Simulation summary

crystal & space group & system & theory & remark & result & observed \\
\hline
IrPd2NiSi4 & Pm & - & PBEsol+DMFT & - & theoretical band-gap energy 0.00 eV & - \\
VSnNbS6 & R3 & - & rev-vdW-DF2 & - & magnetic moment per atom 0.08 μB per atom & - \\
WTi2S4Se2 & P-6m2, hexagonal & - & r2SCAN+D3(BJ) & - & volumetric mass density 5.208 g/cm³; nearest-neighbor distance averaged over all atoms 2.464 Å; lattice parameter along the a axis 3.319 Å; cell parameter along the c axis 18.91 Å; average nearest-neighbor distance at the 6-coordinate Ti site 2.432 Å & - \\
Ti2WRu3Si3 & Amm2 & - & PET-OMat-S (machine-learned potential) & - & modulus of rigidity (Hill average) 89.98 GPa; isotropic Young's modulus in the Voigt–Reuss–Hill (VRH) scheme 236.4 GPa; Poisson's ratio (Voigt–Reuss–Hill average) 0.314; vL (polycrystal) 6.211 km/s; transverse wave speed cT in a polycrystalline solid 3.235 km/s; θD from elastic constants 443.9 K & - \\
WGeO4 & P4/mmm, tetragonal & at 12 gigapascals & r2SCAN & - & lattice parameter along the a axis 3.376 Å; cell parameter along the c axis 4.843 Å; volumetric mass density 9.640 g/cm³; nearest-neighbor distance averaged over all atoms 2.075 Å; minimum first-shell distance around W 2.074 Å; longest W bond length in the first coordination shell 2.074 Å & - \\
ZrTeFI & R3m, rhombohedral & - & rVV10 & - & reciprocal of the direction-averaged inverse hole effective mass 0.845 m0; modulus of rigidity (Hill average) 16.23 GPa; isotropic Young's modulus in the Voigt–Reuss–Hill (VRH) scheme 42.55 GPa; C11 95.83 GPa; C12 49.65 GPa & - \\
Ag6BiSbS4Se4 & P1, triclinic & - & PBEsol & - & V/N 25.2 Å³/atom & - \\
HfCl2 & Fmm2 & - & r2SCAN+D3(BJ) & - & V/N 21.0 Å³/atom & - \\
LiSe & P6_3/mmc, hexagonal & - & r2SCAN & - & V/N 19.3 Å³/atom & - \\
corundum-type Mg4Ta2O9 & - & (11-20)-plane biaxial strain: +2% & r2SCAN & - & effective mass of electrons 1.44 m0 & - \\
UAl3 & Pm-3m, cubic & +2.25% strain applied along the [001] axis & LDA & not the ground state & theoretical band-gap energy 0.00 eV & unstrained UAl3 (Pm-3m): band gap 0 eV (a metal, no gap) \\
CrIr3Ru2 & Amm2, orthorhombic & - & PBEsol & - & V/N 13.4 Å³/atom & - \\
Ba2SrRuO6 & I4/m, tetragonal & - & mBEEF & doubtful: it includes the strain energy of another functional's geometry & formation energy per atom -2.38 eV atom⁻¹ & - \\
Au2Al3Zn & Pn-3m, cubic & - & HSE06 & - & V/N 18.3 Å³/atom & - \\
C9H11NO3 & P1, triclinic & - & evGW0@r2SCAN & - & theoretical minimum vertical band gap 6.335 eV & - \\
In5Ga3Te4Se4 & P3m1 & - & HSE06+D3 & doubtful: the cell may not be fully relaxed & theoretical band-gap energy 0.69 eV & - \\
SnSeO5 & C2/c, monoclinic & at 6 gigapascals & r2SCAN & - & longest Sn bond length in the first coordination shell 2.123 Å; change in cell volume -8.493 % & - \\
Mg3ZnSe2Te2 & Pmm2, orthorhombic & - & PET-OMAD-S (machine-learned potential) & - & bulk modulus B 42 GPa & - \\
Sc3C & R-3c, rhombohedral & - & SevenNet-l3i5 (machine-learned potential) & - & V/N 19.1 Å³/atom & - \\
In2Al5Sb6As & R3m, rhombohedral & - & LAK & - & theoretical minimum vertical band gap 0.261 eV & - \\
Sr2TiPtO6 & I4/m & - & HSE06 & - & theoretical band-gap energy 2.61 eV & - \\
MgZn7S7Se & P3m1, trigonal & - & B3PW91 & - & theoretical minimum vertical band gap 3.276 eV; median photon energy hν for optical transitions 7.772 eV & - \\
SrAuAl2Ge & I4mm & on the lattice of SrAuIn2Ge & r2SCAN & - & N(E) within ~0.2 eV of EF 0.277 states/eV per atom & - \\
UPd2Si2 & I4/mmm, tetragonal & - & MS1 & - & magnetic moment per atom 0.00 μB per atom & - \\